Simulation summary

ordered KBr₀.₅I₀.₅ (P4/mmm)
functional: LDA
electron effective mass: 0.32 mₑ

TaW₇ (C2/m)
functional: PET-MAD-S 1.6 (machine-learned potential)
Hill-averaged shear modulus GH: 118.0 GPa
E_Hill: 300.7 GPa
total-energy difference E − E_Immm: -3.23 meV atom⁻¹
Poisson's ratio (Hill): 0.274
polycrystalline longitudinal sound velocity: 4.484 km s⁻¹
transverse elastic wave velocity in the polycrystal: 2.502 km s⁻¹

WVSTe₃ (P3m1)
functional: r2SCAN+rVV10
electronic DOS in a window of about ±0.4 eV centered on the Fermi energy: 0.226 states/eV per atom
spin polarisation in the vicinity of the Fermi level: 11.74 %
largest atomic spin magnetic moment: 1.157 μ_B

CuInSb (I4mm)
functional: PBEsol
cell volume per atom: 21 Å³/atom

CuSiO₃ (Pmma), -1.6% biaxial strain in the (001) plane
functional: LDA
remark: not the ground state
largest atomic spin magnetic moment: 0.636 μ_B

CdSnO₂ (I-42d), on the lattice of CdZnO2
functional: HSE06
calculated energy gap: 0.0 eV

CrPt₂Cd (P4/mmm)
functional: r2SCAN
formation energy per atom: -0.4 eV per atom

Tl2ZnF4 (I4/mmm)
functional: r2SCAN
formation energy per atom: -2.2 eV per atom

Ga₇P₄Sb₃ (R3m)
functional: PET-OMat-S (machine-learned potential)
B0: 57 GPa

PtTl₂F₆ (P-3m1), +1.5% uniaxial strain along [1-100]
functional: r2SCAN
reflectivity R(λ = 589 nm): 12.33 %
refractive index at 589 nm: 2.082
extinction coefficient at 589 nm: 0.000
refractive index at 193 nm: 2.355
extinction coefficient at 193 nm: 0.906

ordered HfS₀.₈Se₁.₂ (C2/m)
functional: HSE06+D3(BJ)
calculated energy gap: 1.3 eV
experiment: HfS0.8Se1.2 (alloy, CdI2-type layered hexagonal, P-3m1): band gap = 1.54 eV (300 K, optical absorption)

Mn₃Co₃Ni₂ (Immm)
functional: HSE06
magnetic moment per atom: 2.2 Bohr magnetons per atom

ordered SrCd₀.₅Zn₀.₅OSe (P3m1), on the lattice of Sr2CdZnO2S2
functional: SCAN+rVV10
calculated energy gap: 2.2 eV

Ga₆NP₄As (P3m1), at 2.5 GPa
functional: r2SCAN
calculated energy gap: 0.0 eV

LaAg₅ (F-43m)
functional: PBEsol
Poisson's ratio (Hill): 0.361
polycrystalline longitudinal sound velocity: 3.763 km s⁻¹
transverse elastic wave velocity in the polycrystal: 1.754 km s⁻¹
Debye temperature ΘD from the average sound velocity: 217.8 K

Zn₃SiGe₂C₃S₃ (P31m), P31m order with 33% unlike pairs
functional: PBEsol
E − E(P31m order, 67% unlike pairs): 5.841 meV atom⁻¹